Simulation summary

HISS gives Nb2Mo5W5 (P2/c) (+1% biaxial strain in the (001) plane, other dimensions held) a density of states within about 0.4 eV of the Fermi level of 0.330 states/eV per atom, an energy relative to the unstrained cell of 6.936 meV/atom and a mean in-plane stress, positive in tension of 6.828 GPa.

PBEsol+DMFT predicts that Ti3VRu2Si4 (Amm2) has a computed band gap of 0.00 eV.

LAK predicts that Y6Ga2CN (P4/mmm) (remark: doubtful: it includes the strain energy of another functional's geometry) has a formation energy of -0.84 eV/atom.

PBEsol predicts that CaRuO4 (I41/amd) (-2% biaxial strain in the (001) plane) (remark: doubtful) has an electron effective mass of 3.05 m_e.

HSE06+D3 predicts that Ga7AlTe2Se6 (P3m1) has a volume of 26.5 Å³/atom.

LDA gives TiTa4Cr5 (P4/mmm) a density of states within about 0.2 eV of the Fermi level of 1.208 states/eV per atom.

PBEsol gives Sc4ZnAuAg6 (I4mm) a density of states within about 0.4 eV of the Fermi level of 0.345 states/eV per atom.

vdW-DF3-opt2 gives CaAl2SnO6 (P-3m1) a computed smallest direct gap of 0.427 eV.

r²SCAN predicts that manganese(II) selenide (P-3m1) (+1% biaxial strain in the (0001) plane) has a computed band gap of 1.53 eV. When unstrained MnSe (NaCl type, Fm-3m) is measured, the band gap is 2.5 eV.

HSE06 predicts that Pt4S3SeTe4 (P3m1) has a computed band gap of 0.00 eV.

rev-vdW-DF2 gives Sn3Se2Te (P-3m1) (started as P-3m1) a formation energy of -0.41 eV/atom.

PBEsol gives caesium hexafluorobromate (R-3m) a volume of 18.5 Å³/atom. As measured, CsBrF6 (R-3) has a volume of 17.48 Å³/atom (diffraction).